{"formula": "triclinic CdTaVO6 (cadmium tantalum vanadium oxide)", "sg": "P-1", "case": "P-1 order with 67% unlike pairs", "xc": "DFT-PBEsol", "energy difference ΔE with respect to the Cm ordered configuration [meV/atom]": -9.208}
{"formula": "WIrO4", "sg": "Cmmm", "case": "-2.4% uniaxial strain along [010], other dimensions held", "xc": "DFT (LDA)", "⟨d_NN⟩ [Å]": 1.933, "minimum first-shell distance around Ir [Å]": 1.944, "maximum first-shell Ir–neighbour separation r_max [Å]": 1.995}
{"formula": "VFeSb", "sg": "F-43m", "case": "on the lattice of NbFeSb", "xc": "DFT-PBEsol", "largest single-site spin moment (m_max) [μ_B]": 0.000, "isotropic Poisson ratio (VRH)": 0.318, "longitudinal sound velocity v_l (polycrystalline) [km/s]": 4.997, "S-wave velocity of the polycrystalline material [km/s]": 2.580, "θ_D^el [K]": 334.4}
{"formula": "tetragonal BiNbO4 (bismuth niobium oxide)", "sg": "I-4m2", "expt.": "BiNbO4 (P-1): volume 13.55 Å³/atom (diffraction)", "xc": "SevenNet-l3i5 (machine-learned potential)", "mean atomic volume [Å³ per atom]": 16.3}
{"formula": "rhombohedral TiNbCAl", "sg": "R3m", "xc": "DFT-PBE", "electronic DOS in a window of about ±0.2 eV centered on the Fermi energy [states/eV per atom]": 0.309, "Fermi velocity averaged over the Fermi surface [10⁵ m/s]": 3.196}
{"formula": "trigonal Na2PdC2 (sodium palladium carbide)", "sg": "P-3m1", "case": "+2.4% biaxial strain in the (0001) plane", "xc": "DFT-PBEsol", "remark": "doubtful", "mean clamped-ion dielectric constant": 7.900, "static refractive index n(0) averaged over directions": 2.811}
{"formula": "orthorhombic HfZrO4 (hafnium zirconium oxide)", "sg": "Pmmn", "xc": "HSEsol", "calculated band gap E_g [eV]": 5.77}
{"formula": "AuCuSn2", "sg": "P-3m1", "case": "+0.75% uniaxial strain along [1-100]", "xc": "DFT (LDA)", "remark": "doubtful: the k-mesh, or the interpolation on it, may be too coarse", "electronic DOS in a window of about ±0.2 eV centered on the Fermi energy [states/eV per atom]": 0.342, "Fermi velocity averaged over the Fermi surface [10⁵ m/s]": 10.92}
{"formula": "monoclinic intermetallic TaZrW2", "sg": "P2/m", "case": "on the lattice of TaNbW2", "xc": "AM05", "electronic DOS in a window of about ±0.2 eV centered on the Fermi energy [states/eV per atom]": 1.038, "Fermi velocity averaged over the Fermi surface [10⁵ m/s]": 4.579}
{"formula": "alpha-CaAlF5", "sg": "C2/c", "xc": "DFT-PBE", "calculated band gap E_g [eV]": 7.14}
{"formula": "beta-SnSe", "expt.": "SnSe (Fm-3m): volume 27.27 Å³/atom (diffraction)", "xc": "rev-vdW-DF2", "mean atomic volume [Å³ per atom]": 26.8}
{"formula": "GeSc2SeTe3", "sg": "Imm2", "case": "+3% uniaxial strain along [001]", "xc": "DFT-PBEsol", "maximum first-shell Se–neighbour separation r_max [Å]": 2.859, "average transverse strain [%]": -0.269}
{"formula": "trigonal TiMoN2 (titanium molybdenum nitride)", "sg": "P-3m1", "case": "+1.5% biaxial strain in the (0001) plane", "xc": "DFT-r2SCAN", "Fermi velocity averaged over the Fermi surface [10⁵ m/s]": 3.371, "strain energy per atom [meV/atom]": 8.033, "average in-plane stress (tensile positive) [GPa]": 8.907}
{"formula": "trigonal As2GaN3", "sg": "P3m1", "xc": "MACE-MPA-0 (machine-learned potential)", "lowest optical phonon frequency at Γ (imaginary shown as negative) [1/cm]": -31.77}
{"formula": "Mg3Zn5O8", "sg": "P3m1", "case": "+2% biaxial strain in the (11-20) plane, other dimensions held", "xc": "DFT-PBEsol", "⟨d_NN⟩ [Å]": 1.998, "minimum first-shell distance around Zn [Å]": 2.000, "maximum first-shell Zn–neighbour separation r_max [Å]": 2.013}
{"formula": "tetragonal In3P2As", "sg": "I-4m2", "case": "+1.6% biaxial strain in the (100) plane, other dimensions held", "xc": "DFT-r2SCAN", "electron effective mass m* [mₑ]": 0.04}